NaYPt₂As₂ (P6₃/mmc, #194); PBEsol with the coupling to phonons; linear specific heat coefficient 14.46 mJ/(mol K²)
NOF₃ (trifluoramine oxide) (P6₃mc, #186); r2SCAN+D4; formation enthalpy -0.57 eV/atom
Pd5InSi (P4/mmm); DFT (r2SCAN); mass per unit volume 10.23 g/cm3; decomposition energy (negative if stable) -18 meV per atom; atomization energy per atom 4.55 eV/atom; Fermi-level density of states 0.27 per eV per atom
CaAu₂ (I4/mmm, #139); DFT (r2SCAN); formation enthalpy -0.71 eV/atom
NaVSb₂ (P-6m2, #187); r2SCAN+rVV10; mass per unit volume 5.54 g/cm3; decomposition energy (negative if stable) 71 meV per atom; atomization energy per atom 3.20 eV/atom; Fermi-level density of states 0.44 per eV per atom
NaCl-type PaAs; PBEsol, Reuss's bound at 300 K; BR (300 K, PBEsol) 123 GPa
ScAl₃O₃N₂ (R3m, #160); DFT (r2SCAN); magnetic moment per atom 0.00 μB per atom
Rb₂PdF₆ (Fm-3m, #225); hybrid DFT (HSE06); calculated E_gap 4.61 eV
Y₂UO₆ (P-3m1, #164); hybrid DFT (HSE06); calculated E_gap 3.23 eV
Rb₃In₂P₃ (P-62m, #189); r2SCAN+rVV10; atomic volume 32.2 Å³ per atom
Li₁₅Cu₈Sn₆ (Fm-3m, #225); r2SCAN, from the optical spectrum; Drude plasma frequency 3.92 eV
Ti₃AlO (Pm-3m, #221), spin-paired calculation; DFT (r2SCAN); atomic volume 13.8 Å³ per atom
Ca₂PtAg (Fm-3m, #225); DFT (r2SCAN); solar-weighted absorptance of a planar surface 36 %; quasi-static Q_LSPR (−ε1/ε2) at 633 nm 0.92; reflectivity R(λ = 633 nm) 68 %; daylight transmittance at a film thickness of 10 nm 44 %; 633 nm reflectivity contrast between light polarizations 0 points; principal plasma energy ratio ħω_p,mid/ħω_p,max 1
CdO (P42/mnm); DFT (r2SCAN); formation enthalpy -1.15 eV/atom; vs measured: CdO (fcc, Fm-3m): formation enthalpy = -258.2 kJ/mol (298 K)
Mo₂GaB₂ (Cmmm, #65); a learned potential, quasi-harmonic to first order, on a structure that the potential relaxed and DFT didn't; coefficient of linear thermal expansion parallel to c at 300 K (machine learning force field) 5.9 ×10⁻⁶ K⁻¹
Li₃YF₆ (R3, #146), spin-paired calculation; DFT (r2SCAN); atomic volume 10.8 Å³ per atom
Li2Si4O9 (R-3); r2SCAN+rVV10; mass per unit volume 2.18 g/cm3; decomposition energy (negative if stable) 44 meV per atom; atomization energy per atom 6.11 eV/atom
BiF3 (P63/mmc), temperature: 300; PET-OMAD, anharmonic (SCPH), static frequency at 300 K (on a structure that the potential relaxed and DFT didn't); static SCPH frequency of the lowest zone-center optical mode at 300 K using an MLIP 27 1/cm
K₂ZnI₄ (potassium tetraiodozincate) (P2₁, #4); DFT (r2SCAN); magnetic moment per atom 0.00 μB per atom
Ac₂ThO₄Te (P4/mmm, #123); DD-r2SCANH with spin-orbit coupling; difference between the lowest direct and fundamental band gaps (E_dir − Eg) in DD-r2SCANH 0.04 eV
ScZrGe₂ (Cmcm, #63); a learned potential, at 300 K with vibrations, on a structure that the potential relaxed and DFT didn't; finite-temperature volume V at 300 K (MLIP, vibrations included) 19.67 Å³ per atom
NbMo₂Al (P4₂/mmc, #131); DFT (PBEsol); formation enthalpy -0.23 eV/atom
ScAlSi (Cmcm, #63); DFT (r2SCAN); solar-weighted absorptance of a planar surface 44 %; quasi-static Q_LSPR (−ε1/ε2) at 633 nm 0.00; reflectivity R(λ = 633 nm) 56 %; daylight transmittance at a film thickness of 10 nm 19 %; 633 nm reflectivity contrast between light polarizations 9 points; mean interband contribution to Im ε between 800 and 2500 nm 27.3
Mn₃As₂ (P4₂/nmc, #137); hybrid DFT (HSE06); calculated E_gap 1.21 eV
NaPbF3 (R3c); DFT (PBEsol); atomic volume 16.2 Å³ per atom
Nb3As2Se5 (I-43m); hybrid DFT (HSE06); formation enthalpy -0.80 eV/atom
Ca₃TeBr₄ (P-3m1, #164), temperature: 300, carriers: holes, doping: 19; DFT (r2SCAN); hole drift mobility along the second-best axis at T = 300 K from AMSET 23 cm²/Vs; relative contribution of polar optical phonons to hole scattering in the pure crystal at 300 K 89 %; deformation potential E_def of the valence band 2.0 eV; high-frequency dielectric constant ε∞ used in the AMSET calculation 3.6
LiSrLaCl₆ (P3, #143); hybrid DFT (HSE06); calculated E_gap 6.07 eV
Sr3Tl2H2 (I4/mmm), wavelength: 633, thickness: 10; r2SCAN+rVV10; b* component in CIE L*a*b* color space 17; C* 19; solar-weighted absorptance of a planar surface 39 %; daylight transmittance at a film thickness of 10 nm 48 %; bandwidth of hyperbolic dispersion 0.95 eV; 633 nm reflectivity contrast between light polarizations 0 points
NaLiBeF₄ (Pnma, #62); DFT (r2SCAN) (remark: without LO-TO splitting); highest-frequency Γ mode without LO–TO splitting 891 1/cm
Cu₂GaAlTe₄ (I-42m, #121); hybrid DFT (HSE06); calculated min. direct gap 1.12 eV; vs measured: Cu2GaAlTe4 (alloy, I-42d): band gap = 1.42 eV (nanostructure)
orthorhombic lithium borohydride; DFT (r2SCAN); atomic volume 8.6 Å³ per atom